Calculated properties

1. IrTe2 (C2/m): PET-OMat-S (machine-learned potential) (remark: doubtful: it includes the strain energy of another functional's geometry) E$_f$ -0.27 eV atom⁻¹
2. TaAlF5 (Immm): LDA E$_f$ -2.74 eV atom⁻¹
3. HfSiN2O (Cc): SevenNet-l3i5 (machine-learned potential) E$_f$ -1.89 eV atom⁻¹
4. TbFe4C4 (P42/nmc): PBE E$_f$ 0.13 eV atom⁻¹
5. MoNbCN (P3m1): PET-OMAD-S (machine-learned potential) E$_f$ -0.70 eV atom⁻¹
6. FeCoNi (I4mm): PBE E$_f$ 0.04 eV atom⁻¹
7. CdF$_2$ (P$\bar{3}$m1): PBE+D3(BJ) E$_f$ -2.14 eV atom⁻¹ [measured: CdF2 (Fm-3m): formation enthalpy = -700 kJ/mol (298 K, thermochemical tables)]
8. Cr$_3$MoO$_{12}$ (P4mm): PBEsol E$_f$ -1.57 eV atom⁻¹